First-principles data

Q: What does r2SCAN give for PdNb$_{2}$S$_{6}$ in C2/m, monoclinic?
A: The mean density of states in a window of roughly ±0.2 eV centred on E$_{F}$ is 0.151 states/eV per atom.

Q: What does LDA give for a (11-20) slab of Ga$_{4}$AlP$_{5}$ in R3m, rhombohedral (3.8 Å thick layer)?
A: The electron affinity χ is 4.04 eV.

Q: What does LDA give for a (11-20) slab of NiSnSb$_{2}$ in R3m, rhombohedral (8.3 Å thick layer)?
A: The calculated band gap is 0.00 eV.

Q: What does PBEsol give for the (110) surface of zinc-blende GaSb in F-43m (10.8 Å film)?
A: The mean NN distance is 2.634 Å, the vertical distance between the film's topmost and bottommost nuclei is 9.165 Å and the separation of the closest pair of atoms is 2.616 Å.

Task: estimate the PBE result for fcc Ca in Fm-3m.
Answer: mean density of states in a window of roughly ±0.2 eV centred on E$_{F}$ 1.241 states/eV per atom

Task: estimate the r2SCAN+rVV10 result for a sheet of Sn2BiNbO6 in R3 (1 layer).
Answer: mean NN distance 2.065 Å, vertical distance between the top and bottom atoms 4.420 Å and lattice parameter along the a axis 5.539 Å

Task: estimate the rVV10 result for a neutral selenium vacancy in GeSb$_{2}$SeTe$_{3}$ in R3m, rhombohedral (-1.5% biaxial strain in the (0001) plane of the ordered structure, 28-atom supercell).
Answer: mean outward displacement of first-shell atoms from the defect site -0.070 Å and maximum host-atom displacement 0.157 Å

Task: estimate the LDA result for silver at the zinc position (site 2 of 2) in MgZnO$_{2}$ in R3m, rhombohedral (substituted fraction x = 1/8) (remark: doubtful: the moment doesn't fit the electron count, so bands are partly filled on this k-mesh).
Answer: total magnetization of the cell 0.728 μ_B and max. atomic spin moment m$_{s}$ 0.231 μ_B

Q: What does r2SCAN give for WMo$_{2}$ in Fmmm, orthorhombic?
A: The lattice parameter along the a axis is 3.159 Å, the b-axis lattice constant is 4.479 Å, the unit-cell parameter c is 13.39 Å, the density ρ is 13.18 g/cc, the mean NN distance is 2.732 Å and the separation of the closest pair of atoms is 2.730 Å.

Task: estimate the revPBE result for lithium in Fm-3m, cubic.
Answer: atomic volume 20.7 A^3/atom
In the lab, it shows a volume of 21.35 Å³/atom (diffraction).

Q: What does MACE-MPA-0 (machine-learned potential) give for ScAl3N4 in Pm-3m?
A: The maximum zone-centre vibrational frequency of the computational cell is 617.8 1/cm and the formation energy referenced to the Fm-3m phases of ScN and AlN is 188.0 meV per atom.

Q: What does PBEsol give for TiV$_{3}$Co$_{8}$Sn$_{4}$ in Pm-3m, cubic (remark: doubtful)?
A: The ΔE$_{f}$ is -0.20 eV/atom.

Q: What does PBEsol give for a (100)-oriented film of ThCo$_{2}$As$_{2}$ (~8 Å thick, indexed on the ordered crystal's axes, outermost Co replaced by Ru)?
A: The mean NN distance is 2.435 Å, the vertical distance between the top and bottom atoms is 6.823 Å and the separation between a replacement atom and the closest atom in the rest of the thin film is 2.428 Å.

Task: estimate the SevenNet-0 (machine-learned potential) result for Ti$_{3}$Co$_{4}$Al$_{5}$ in Pm, monoclinic.
Answer: bulk modulus B 138 GPa

Task: estimate the PBE+D3(BJ) result for a neutral sulfur antisite on the tantalum site in TaWS$_{4}$ in P-3m1, trigonal (36-atom host supercell).
Answer: mean outward displacement of first-shell atoms from the defect site 0.060 Å and maximum host-atom displacement 0.206 Å

Q: What does Stillinger-Weber (force field) give for Zn4Te3Se in Amm2?
A: The atomic volume is 26.9 A^3/atom.

Q: What does PBE give for germanium at the phosphorus position in MgCdPCl in I2$_{1}$2$_{1}$2$_{1}$, orthorhombic (substituted fraction x = 1/8)?
A: The calculated gap between the highest occupied and lowest unoccupied levels is 0.344 eV.

Q: What does rev-vdW-DF2 give for FePTe$_{3}$ in C2/m, monoclinic?
A: The atomic volume is 24.3 A^3/atom.

Q: What does SevenNet-l3i5+D3(BJ) (machine-learned potential) give for CdGeCl$_{6}$ in R3, rhombohedral?
A: The ΔE$_{f}$ is -1.02 eV/atom.

Task: estimate the rev-vdW-DF2 result for a sheet of Sb2Ge3O9 in P63/m (1 layer).
Answer: electron affinity χ 2.54 eV

Q: What does LDA give for InGaSe$_{2}$ in P6$_{3}$mc, hexagonal?
A: The m$_{h}$* (harmonic average over directions) is 0.119 m0.

Q: What does r2SCAN give for a (010) slab of VWSi$_{4}$ in Cmmm, orthorhombic (11.7 Å thick layer)?
A: The mean NN distance is 2.515 Å, the vertical distance between the film's topmost and bottommost nuclei is 10.16 Å and the separation of the closest pair of atoms is 2.471 Å.

Q: What does LDA give for SnPbGe$_{2}$Se$_{4}$ in P4/mmm, tetragonal?
A: The Debye temperature (elastic) is 276.2 K.

Q: What does PBE give for iron at the cobalt position in CoNi$_{3}$O$_{4}$ in Cmmm, orthorhombic (substituted fraction x = 1/4)?
A: The mean density of states in a window of roughly ±0.4 eV centred on E$_{F}$ is 0.757 states/eV per atom, the spin polarisation of the electronic states near the Fermi level is -53.51 %, the total magnetization of the cell is 36.09 μ_B and the max. atomic spin moment m$_{s}$ is 3.663 μ_B.